Pb₂ZrSnO₆ (lead zirconium tin oxide) (P4mm) was studied in LDA, where its electron effective mass m* equals 0.32 m_e.
Within r2SCAN, HgZnSeTe (R3m) (remark: without LO-TO splitting) is found to have an ω_max(Γ) of 175 cm^-1.
LiMgPdHg intermetallic (F4̄3m) was studied in PBE (remark: without LO-TO splitting), where its ω_max(Γ) equals 329 cm^-1.
HfSiC₂ (R3m) was studied in GLLB-SC, where its theoretical direct gap E_g,dir equals 2.497 eV.
Within r2SCAN, Ce₃Tl intermetallic (Pm3̄m) (remark: doubtful) is found to have a volume per atom of 29.3 Å³/atom.
CaMnTe2 (C2/m) (-2.25% uniaxial strain along [010]) was studied in SevenNet-l3i5 (machine-learned potential), where its volume per atom equals 28.7 Å³/atom.
Within PBE, Ba₄SbNbS₈ (C2/m) (-2.4% uniaxial strain along [010]) is found to have a strain energy per atom of 4.853 meV atom⁻¹ and a uniaxial tensile stress (negative in compression) of -2.465 GPa.
Within PBE+SOC, SrSnSi₂ (strontium tin silicide) (P4/mmm) (at 0.5 GPa) is found to have a volume per atom of 23.2 Å³/atom.
Within PET-OMat-S (machine-learned potential), B3 ZnO (+3% uniaxial strain along [111]) is found to have a strain energy per atom of 5.851 meV atom⁻¹ and a uniaxial tensile stress (negative in compression) of 5.178 GPa.
zinc-blende SnC (F4̄3m) was studied in HSE06, where its theoretical electronic band gap equals 1.45 eV.
Within PET-OMat-S (machine-learned potential), CdInGaSe₄ (cadmium indium gallium selenide) (I4̄) (-1.5% biaxial strain in the (110) plane) is found to have a volume per atom of 27.8 Å³/atom.
PbCdS₂ (lead cadmium sulfide) (R3̄m) was studied in PET-MAD-S 1.6 (machine-learned potential), where its compression modulus equals 66 GPa.
Within rev-vdW-DF2, HfTiVN3 (I4mm) (-1.2% biaxial strain in the (001) plane) is found to have a density of electronic states g(E) within roughly 0.2 eV on either side of the Fermi level of 0.471 states/eV per atom.
ZrTi2V2N5 (Immm) (+1% biaxial strain in the (001) plane) was studied in WC, where its density of electronic states g(E) within roughly 0.2 eV on either side of the Fermi level equals 0.615 states/eV per atom.
cubic BN (+1.2% uniaxial strain along [110]) was studied in HSE06, where its theoretical electronic band gap equals 5.72 eV. In experiments on unstrained BN (cubic (zincblende), F-43m), the band gap is 6.0 eV (indirect).
2H-WSe2 (P63/mmc) was studied in PBE0, where its theoretical electronic band gap equals 2.01 eV. As measured, it has a band gap of 1.2 eV (2H).
Within PW91, FePt intermetallic (Pm3̄m) (remark: not the ground state) is found to have a density of electronic states g(E) within roughly 0.2 eV on either side of the Fermi level of 1.401 states/eV per atom, an average v_F of 3.152 10⁵ m/s, a spin polarization near the Fermi level of -78.10 % and a largest single-site spin moment (m_max) of 3.120 μB. Experiment gives FePt (P4/mmm) an ordered moment of 2.8 μB (for Fe).
Mo2SSe2Te (Pm) (-3% uniaxial strain along [010]) was studied in PET-OMat-S+D3(BJ) (machine-learned potential), where its volume per atom equals 19.9 Å³/atom.
CdHgPBr (Pmm2) (at 4 GPa) was studied in PBEsol, where its volume per atom equals 26.5 Å³/atom.
Within PET-OMat-S (machine-learned potential), HgZnTe2 (R3m) (remark: without LO-TO splitting) is found to have an ω_max(Γ) of 160 cm^-1.
Within PET-OMAD-S (machine-learned potential), P₂TeO₈ (Pnnm) (+4.5% biaxial strain in the (001) plane) is found to have a volume per atom of 13.8 Å³/atom.
Within MACE-MPA-0 (machine-learned potential), Ni₂AsBr (P4̄m2) is found to have a VRH shear modulus G of 13.77 GPa, a Young's modulus E in the Hill approximation of 37.60 GPa, an elastic tensor component C11 of 70.02 GPa, an elastic tensor component C12 of 16.65 GPa, an elastic tensor component C13 of 36.69 GPa and an elastic tensor component C33 of 130.9 GPa.
Within PBE+U, Cs₄CdNi₃F₁₂ (cesium cadmium nickel fluoride) (R3̄m) is found to have a largest single-site spin moment (m_max) of 1.830 μB.
Within r2SCAN, BaCo2CN (Fmmm) is found to have a density of electronic states g(E) within roughly 0.2 eV on either side of the Fermi level of 0.512 states/eV per atom.
Within r2SCAN, RuFeAl2 (P4/mmm) (at 6 GPa) (remark: doubtful) is found to have a net magnetization of 0.44 μB per atom.
Within r2SCAN+SOC, LiBiTi₂O₆ (lithium bismuth titanium oxide) (R3) (-1% biaxial strain in the (0001) plane) is found to have a strain energy per atom of 1.970 meV atom⁻¹ and a ⟨σ_∥⟩ (tension positive) of -2.792 GPa.
Si₅GeN₈ (Pm) was studied in GFN1-xTB (tight binding), where its electron effective mass m* equals 0.88 m_e.
BaSr₂Zr₃O₉ (barium strontium zirconium oxide) (P3̄m1) (on the lattice of BaSr2Ti3O9) was studied in PBEsol, where its lowest ω_opt(Γ) (< 0 if imaginary) equals -243.0 cm^-1.
Within PBEsol, D022-TiGa₃ is found to have a ρ of 6.951 g/cc, a ⟨d_NN⟩ of 2.657 Å, a lattice parameter a of 3.758 Å, a c lattice constant of 8.696 Å and an average Ti-site bond length (12 nearest neighbors) of 2.801 Å. As measured, it has a = 3.789, c = 8.734 Å (diffraction).
InGaAl₂N₄ (indium gallium aluminum nitride) (P3m1) (+2% biaxial strain in the (0001) plane) was studied in GW (G0W0 from PBE), where its theoretical electronic band gap equals 2.16 eV.
A nanosheet of Ta₂W₂MoS₁₀ (tantalum tungsten molybdenum sulfide) was studied in PBEsol, where its theoretical electronic band gap equals 0.00 eV.
Within PBE, cubic perovskite KMgF3 (Pm-3m) (+3.6% biaxial strain in the (001) plane) is found to have a lowest ω_opt(Γ) (< 0 if imaginary) of 120.3 cm^-1, a mean electronic dielectric constant ε_∞ of 2.029, a direction-averaged n(0) of 1.425 and a linear birefringence (e-ray index minus o-ray index) of -0.006. Experiment gives unstrained KMgF3 (Pm-3m) a refractive index of 1.404 (powder, at 589 nm, grain immersion). Experiment gives unstrained KMgF3 (cubic perovskite, Pm-3m) an electronic permittivity of 2.04.